[DFT-r2SCAN] K3InCl6 (R-3): average volume per atom = 30.9 A^3/atom [measured: K3InCl6 (P21/c): volume 27.65 Å³/atom (295 K, diffraction)]
[DFT-HSE06] InGa3P3Sb (P3m1), +1.6% biaxial strain in the (11-20) plane: calculated band gap = 0.23 eV
[vdW-DF3-opt1] shandite-type Rh3In2S2: density of states within about 0.2 eV of the Fermi energy = 0.469 states/eV per atom
[N12] Na2CaSiSe4 (I-42m): lowest zone-centre optic mode frequency (negative when imaginary) = 61.05 cm^-1, mean electronic dielectric constant ε_∞ = 5.582, isotropically averaged refractive index n(λ → ∞) = 2.362, birefringence Δn (n_e − n_o) = 0.074
[DFT-PBEsol] Mg2Cd5STe6 (R3m), +2.4% biaxial strain in the (0001) plane: lowest zone-centre optic mode frequency (negative when imaginary) = 17.12 cm^-1
[DFT-r2SCAN] ReB3 (R-3m): average volume per atom = 9.1 A^3/atom
[DFT-PBEsol] cinnabar (HgS) (P3221): calculated band gap = 1.25 eV [measured: band gap 2.1 eV (cinnabar (alpha), direct)]
[DFT-PBEsol] Rb2ZnI3Cl (Immm): lowest zone-centre optic mode frequency (negative when imaginary) = -47.31 cm^-1, mean electronic dielectric constant ε_∞ = 3.962, isotropically averaged refractive index n(λ → ∞) = 1.990